Compound & Space group & Case & Theory & Remark & Computed VBM–CBM gap [eV] & observed \\
\hline
BaSrAu2P2 & I-4m2 & (1+1) SL & DFT-LDA & - & 0.00 & - \\
HfZrAl3 & Cc & 2 + 2 superlattice & HSE & - & 0.00 & - \\
HoOH & F-43m & - & SOGGA11 & doubtful: the cell isn't fully relaxed & 0.00 & - \\
AgGa3AsPSe2 & Pmm2 & (1+1) SL & HSE & - & 1.28 & - \\
SrPbBr & R-3m & - & PBEsol+D3 & - & 0.00 & - \\
AgAlGaS3Br & Cm & 1 + 1 superlattice & HSE & - & 2.75 & - \\
Ti3Al (trititanium aluminide) & Pmmn & - & GGA-PBEsol & - & 0.00 & Ti3Al (P63/mmc): band gap 0 eV (metallic, no gap) \\
Ca6SnGeO2 & Pmma & 2 + 2 superlattice & HSE & doubtful & 0.47 & - \\
CsTbS2 & R-3m & - & HLE17 & - & 0.69 & - \\
TiTcNiAl & F-43m & - & GGA-PBEsol & - & 0.00 & - \\
SnSb & Pmma & 3 + 3 superlattice & rSCAN & - & 0.00 & SnSb (alloy, R-3m): band gap 0 eV (metallic, no gap) \\
Ti2Ir2SiGe & P-6m2 & - & HSE & - & 0.00 & - \\
PbSe2 (lead diselenide) & I4/mcm & - & N12-SX & - & 0.28 & - \\
Ti6GeSb & C2/m & (2+2) SL & HSE & - & 0.00 & - \\
MgHfZr & P2/m & (1+1) SL & HSE & - & 0.00 & - \\
VIrNiSi3 & R3m & - & GGA-PBEsol & - & 0.20 & - \\
AlGaN2 & P3m1 & 2 + 2 superlattice & GGA-PBEsol & - & 2.73 & - \\
Hf2CuPd & P4mm & 1 + 1 superlattice & HSE & - & 0.00 & - \\
Mg2NiAl & P63/mmc & - & r²SCAN & - & 0.00 & - \\
LaLuK2F8 & P4/mmm & 2 + 2 superlattice & HSE & - & 8.46 & - \\
Sr4SbBiO & I4mm & - & r2SCAN+D4 & - & 1.32 & - \\
AgGa3As2Se2 & P-4m2 & - & PBEsol+D3(BJ) & - & 0.00 & - \\
Rb2ZrI6 & Fm-3m & - & GGA-PBEsol & - & 1.59 & - \\
SnHgSe2 & - & sheet, two layers, parallel, Se over Sn & HSE06+D3(BJ) & - & 0.21 & - \\